First-principles data

Crystal  Symmetry  System  Method  Remark  Magnetic moment [μ_B/atom]  experiment
tetragonal CoFe2Ge  P4/mmm  -  BEEF-vdW  -  1.33  CoFe2Ge (F-43m): saturation moment per atom 1.25 μB (polycrystal, 5 K, SQUID magnetometry at 5 T)
cubic Co4NbNi  F-43m  in the unit cell of NbRhCo4  PBEsol  -  0.73  -
tetragonal Co2Ga3Mn  P4/mmm  (110) in-plane biaxial strain of -1.2%  r2SCAN  -  0.42  -
B2 MnNi  -  uniaxial strain ∥ [111]: +1.5%  PBEsol  -  2.15  -
rhombohedral Mo3Se8Sn  R-3  -  PBEsol  -  0.20  -
Ca2Rh3Co  R-3m  -  r2SCAN  -  0.36  -
Cu2CoI4  I-42m  -  r2SCAN  -  0.00  -
hexagonal S2Te2TiW  P-6m2  -  rVV10  -  0.03  -
trigonal Ga2NiRh3  P-3m1  -  HISS  -  0.33  -
orthorhombic Co2Fe6NiSi3  Imm2  -  HSE12  -  1.67  -
L21 AlCo2Mn  -  (001) in-plane biaxial strain of +1.6%  HSE06  -  1.85  AlCo2Mn (Fm-3m): net moment 1 μB/atom (at 4.2 K, by magnetometry, on a polycrystal)
trigonal Cu3Ni2Pt  P3m1  -  r2SCAN  -  0.23  -
NiCoS2  R-3m  -  r2SCAN  -  0.20  -
CdRhF6  R-3  -  vdW-DF-C09  -  0.12  -
cubic Cu3Mo  Pm-3m  in the unit cell of MoZn3  HSE06  -  0.75  -
cubic AlCo3  Fm-3m  -  HSE06  -  1.29  -
MnRh2Al  Fm-3m  -  HSE06  -  1.18  -
tetragonal Cr3Sb8W  P422  (110) in-plane biaxial strain of -3.6%  r2SCAN+SOC  -  0.78  -
orthorhombic Fe2MnPd  Cmmm  -  BLYP  not the ground state  2.34  -
rhombohedral La2TeTi  R-3m  -  LDA  not the ground state  0.46  -
tetragonal Ga2TaTi4V  I4/mmm  (001) in-plane biaxial strain of +2%  LDA  -  0.16  -
tetragonal CrRh2Sn  I4/mmm  uniaxial strain ∥ [110]: +1%  TM  -  0.00  -
TiAs  P-6m2  -  LDA  -  0.32  -
rhombohedral Ga3InSb5Ti  R3m  -  HSE06  -  0.10  -
tetragonal GaMn3  -  uniaxial strain ∥ [001]: -2%  r2SCAN+rVV10  -  0.49  unstrained GaMn3 (tetragonal D0_22, I4/mmm): saturation moment per atom 0.25 μB (approximate value)
FeB-type MnB  Pnma  -2% biaxial strain in the (100) plane  PBEsol  -  0.84  unstrained MnB (Pnma): saturation moment per atom 0.96 μB
cubic triiron tetraselenide  Fd-3m  at p = 5 GPa  PBEsol  doubtful  0.22  Fe3Se4 (C2/m) at ambient pressure: saturation moment per atom 0.1671 μB (powder, experimental value quoted from Tewari 2020)
tetragonal Al2Co3Fe3V4  I4/mmm  -  PBEsol  -  0.34  -
tetragonal CCrFe2Sn  P4/mmm  -  r2SCAN+SOC  -  1.31  -
defect chalcopyrite manganese thiogallate  -  -  HSE06  -  0.71  -
cubic ordered Hf0.5Zr0.5Mn2  F-43m  uniaxial strain ∥ [110]: +1%  TM  -  0.51  -
orthorhombic Ni5Sn  Cmmm  -  HISS  doubtful: the cell isn't fully relaxed  0.75  -